First-principles data

HSE06 run on MgPb4SSe4 in I4/m, +0.5% biaxial strain in the (001) plane finished: cell length a = 9.500 Å, lattice constant c = 6.084 Å, calculated density = 7.264 g cm⁻³, average nearest-neighbor distance ⟨dNN⟩ = 2.831 Å, smallest first-neighbour distance of sulfur = 2.913 Å, distance from sulfur to the furthest atom in its first coordination sphere = 3.042 Å
r2SCAN run on orthorhombic Hf₂ZrTaW₄Si₄ in Amm2 finished: cell length a = 8.843 Å, b-axis lattice constant = 5.084 Å, lattice constant c = 8.482 Å, calculated density = 12.86 g cm⁻³, average nearest-neighbor distance ⟨dNN⟩ = 2.589 Å
r2SCAN run on sillimanite (Al₂SiO₅) in Pnma finished: cell length a = 7.670 Å, b-axis lattice constant = 5.768 Å, lattice constant c = 7.497 Å, calculated density = 3.245 g cm⁻³, average nearest-neighbor distance ⟨dNN⟩ = 1.677 Å [experiment: a = 7.681, b = 5.777, c = 7.488 Å (298 K, diffraction, on the paper's own axes), density 3.23 g/cm³ (sillimanite, specific gravity)]
r2SCAN run on orthorhombic V₁₁Cr in Cmmm finished: cell length a = 4.139 Å, b-axis lattice constant = 12.77 Å, lattice constant c = 5.953 Å, calculated density = 6.466 g cm⁻³, average nearest-neighbor distance ⟨dNN⟩ = 2.542 Å
PBEsol run on UFeS3 in Cmcm finished: cell length a = 3.629 Å, b-axis lattice constant = 10.35 Å, lattice constant c = 8.433 Å, calculated density = 8.177 g cm⁻³, average nearest-neighbor distance ⟨dNN⟩ = 2.364 Å
r2SCAN run on HfZr3Ni2Ge2Si2 in Cm, at 10 GPa finished: cell length a = 9.674 Å, b-axis lattice constant = 3.827 Å, lattice constant c = 9.400 Å, calculated density = 8.335 g cm⁻³, average nearest-neighbor distance ⟨dNN⟩ = 2.448 Å, smallest first-neighbour distance of zirconium = 2.667 Å
HSE06+D3 run on InAlSe3 in Cmc21, +1.5% biaxial strain in the (010) plane finished: cell length a = 3.976 Å, b-axis lattice constant = 20.31 Å, lattice constant c = 6.522 Å, calculated density = 4.776 g cm⁻³, average nearest-neighbor distance ⟨dNN⟩ = 2.454 Å, smallest first-neighbour distance of aluminum = 2.371 Å
r2SCAN run on orthorhombic TiAlO₃ in Pnma finished: cell length a = 5.193 Å, b-axis lattice constant = 7.103 Å, lattice constant c = 4.854 Å, calculated density = 4.557 g cm⁻³, average nearest-neighbor distance ⟨dNN⟩ = 1.913 Å
r2SCAN run on Ge3O4 in Pbam finished: cell length a = 7.400 Å, b-axis lattice constant = 8.436 Å, lattice constant c = 2.911 Å, calculated density = 5.152 g cm⁻³, average nearest-neighbor distance ⟨dNN⟩ = 1.927 Å, smallest first-neighbour distance of oxygen = 1.907 Å
r2SCAN run on monoclinic ZnTa₂O₆ in C2, +2.4% (001) biaxial strain finished: cell length a = 10.19 Å, b-axis lattice constant = 3.942 Å, lattice constant c = 6.212 Å, calculated density = 7.551 g cm⁻³, average nearest-neighbor distance ⟨dNN⟩ = 1.894 Å, smallest first-neighbour distance of oxygen = 1.802 Å
HSE06+D3 run on monoclinic InGa₃Te₂Se₂ in Cm, uniaxial [010] strain of -3% finished: cell length a = 17.34 Å, b-axis lattice constant = 3.859 Å, lattice constant c = 6.941 Å, calculated density = 5.329 g cm⁻³, average nearest-neighbor distance ⟨dNN⟩ = 2.535 Å, smallest first-neighbour distance of gallium = 2.479 Å
r2SCAN+D3(BJ) run on monoclinic C₇H₅F₂NO in P2₁, under an applied pressure of 2 GPa finished: cell length a = 4.329 Å, b-axis lattice constant = 8.312 Å, lattice constant c = 7.859 Å, calculated density = 1.859 g cm⁻³, average nearest-neighbor distance ⟨dNN⟩ = 1.169 Å, smallest first-neighbour distance of fluorine = 1.344 Å [experiment: C7H5F2NO (P21): a = 4.468, b = 8.486, c = 8.881 Å (single crystal, 123 K, single-crystal X-ray diffraction, on the paper's own axes)]
r2SCAN+rVV10 run on W3MoSe2Te6 in P3m1 finished: cell length a = 3.479 Å, lattice constant c = 27.97 Å, calculated density = 8.897 g cm⁻³, average nearest-neighbor distance ⟨dNN⟩ = 2.679 Å
r2SCAN run on Li3SbS3 in R-3, -2% biaxial strain in the (0001) plane finished: cell length a = 6.968 Å, lattice constant c = 20.39 Å, calculated density = 2.774 g cm⁻³, average nearest-neighbor distance ⟨dNN⟩ = 2.432 Å, smallest first-neighbour distance of sulfur = 2.420 Å, distance from sulfur to the furthest atom in its first coordination sphere = 2.501 Å
r2SCAN run on monoclinic Ba₂CaTaO₆ in C2/m finished: cell length a = 10.41 Å, b-axis lattice constant = 6.004 Å, lattice constant c = 6.052 Å, calculated density = 6.366 g cm⁻³, average nearest-neighbor distance ⟨dNN⟩ = 2.170 Å, angle between the a and c axes of the conventional cell = 125.4 deg
r2SCAN run on Cu2HgSnS4 in Aem2 finished: cell length a = 7.903 Å, b-axis lattice constant = 7.903 Å, lattice constant c = 11.05 Å, calculated density = 5.531 g cm⁻³, average nearest-neighbor distance ⟨dNN⟩ = 2.324 Å [experiment: Cu2HgSnS4 (stannite, I-42m): density 5.646 g/cm³ (300 K, X-ray)]
r2SCAN run on PdNiSn2 in P21/m, at 6 GPa finished: cell length a = 5.881 Å, b-axis lattice constant = 3.820 Å, lattice constant c = 6.143 Å, calculated density = 9.686 g cm⁻³, average nearest-neighbor distance ⟨dNN⟩ = 2.547 Å, average distance from the Sn site to the atoms in its nearest-neighbour shell = 2.698 Å
r2SCAN run on tetragonal CoNiIn₁₂ in I4/mmm finished: cell length a = 6.341 Å, lattice constant c = 16.13 Å, calculated density = 7.657 g cm⁻³, average nearest-neighbor distance ⟨dNN⟩ = 2.830 Å, smallest first-neighbour distance of indium = 2.692 Å, distance from indium to the furthest atom in its first coordination sphere = 3.392 Å
PBEsol run on Na4Al3Ge in Pmm2 (remark: doubtful: a label or description may not fit the structure that was computed) finished: cell length a = 3.182 Å, b-axis lattice constant = 4.564 Å
r2SCAN run on orthorhombic Ag₃Au₅Al₆ in Amm2 finished: cell length a = 4.881 Å, b-axis lattice constant = 4.880 Å, lattice constant c = 19.33 Å, calculated density = 10.61 g cm⁻³, average nearest-neighbor distance ⟨dNN⟩ = 2.655 Å, smallest first-neighbour distance of aluminum = 2.585 Å
r2SCAN run on LaCo3CuC in P6/mmm finished: cell length a = 5.101 Å, lattice constant c = 6.684 Å, calculated density = 8.626 g cm⁻³, average nearest-neighbor distance ⟨dNN⟩ = 2.208 Å
r2SCAN run on ZrSnSe2S2 in P-4, at 6 GPa finished: cell length a = 5.293 Å, lattice constant c = 10.70 Å, calculated density = 4.785 g cm⁻³, average nearest-neighbor distance ⟨dNN⟩ = 2.440 Å, smallest first-neighbour distance of selenium = 2.511 Å, distance from selenium to the furthest atom in its first coordination sphere = 2.511 Å
rVV10 run on triclinic C₈H₁₂P₄ in P1̄ finished: cell length a = 5.590 Å, b-axis lattice constant = 6.575 Å, lattice constant c = 8.301 Å, calculated density = 1.322 g cm⁻³, average nearest-neighbor distance ⟨dNN⟩ = 1.265 Å, smallest first-neighbour distance of carbon = 1.096 Å
r2SCAN run on rhombohedral Ba₃ZnSe₄ in R3̄c, uniaxial [0001] strain of +0.8% finished: cell length a = 9.580 Å, lattice constant c = 19.88 Å, calculated density = 5.002 g cm⁻³, average nearest-neighbor distance ⟨dNN⟩ = 2.856 Å, smallest first-neighbour distance of barium = 3.355 Å, distance from barium to the furthest atom in its first coordination sphere = 3.399 Å
HSE06+D3 run on rhombohedral TiSnPtS₆ in R3, +1% (0001) biaxial strain finished: cell length a = 6.155 Å, lattice constant c = 17.50 Å, calculated density = 4.807 g cm⁻³, average nearest-neighbor distance ⟨dNN⟩ = 2.408 Å, smallest first-neighbour distance of tin = 2.544 Å, distance from tin to the furthest atom in its first coordination sphere = 2.555 Å
r2SCAN run on orthorhombic NiRu₃Co₂ in Amm2, +3% (100) biaxial strain finished: cell length a = 4.060 Å, b-axis lattice constant = 2.708 Å, lattice constant c = 13.90 Å, calculated density = 10.42 g cm⁻³, average nearest-neighbor distance ⟨dNN⟩ = 2.545 Å, smallest first-neighbour distance of ruthenium = 2.543 Å
HSE06 run on In3Y4BN8 in P3m1, at 10 GPa finished: cell length a = 3.542 Å, lattice constant c = 21.72 Å, calculated density = 5.792 g cm⁻³, average nearest-neighbor distance ⟨dNN⟩ = 2.046 Å, smallest first-neighbour distance of indium = 2.100 Å, distance from indium to the furthest atom in its first coordination sphere = 2.337 Å
r2SCAN run on CaSnBi2O8 in Cmmm finished: cell length a = 6.805 Å, b-axis lattice constant = 7.135 Å, lattice constant c = 6.751 Å, calculated density = 7.139 g cm⁻³, average nearest-neighbor distance ⟨dNN⟩ = 2.099 Å
HSE06 run on trigonal Al₆NP₄As in P3m1, under an applied pressure of 2 GPa finished: cell length a = 3.745 Å, lattice constant c = 18.45 Å, calculated density = 2.777 g cm⁻³, average nearest-neighbor distance ⟨dNN⟩ = 2.242 Å, smallest first-neighbour distance of aluminum = 1.874 Å, distance from aluminum to the furthest atom in its first coordination sphere = 2.406 Å
PBEsol run on orthorhombic Pt₅PdCo₆ in Immm, +1.6% (001) biaxial strain finished: cell length a = 3.812 Å, b-axis lattice constant = 7.450 Å, lattice constant c = 11.06 Å, calculated density = 15.17 g cm⁻³, average nearest-neighbor distance ⟨dNN⟩ = 2.616 Å, smallest first-neighbour distance of palladium = 2.624 Å
r2SCAN run on trigonal Ca₃FeNb₂O₉ in P3̄m1 finished: cell length a = 5.586 Å, lattice constant c = 6.866 Å, calculated density = 4.527 g cm⁻³, average nearest-neighbor distance ⟨dNN⟩ = 2.114 Å
HSE06 run on CdZn4O5 in I4/mmm, -1% biaxial strain in the (001) plane finished: cell length a = 3.093 Å, lattice constant c = 22.03 Å, calculated density = 7.152 g cm⁻³, average nearest-neighbor distance ⟨dNN⟩ = 2.110 Å, smallest first-neighbour distance of zinc = 2.085 Å, distance from zinc to the furthest atom in its first coordination sphere = 2.357 Å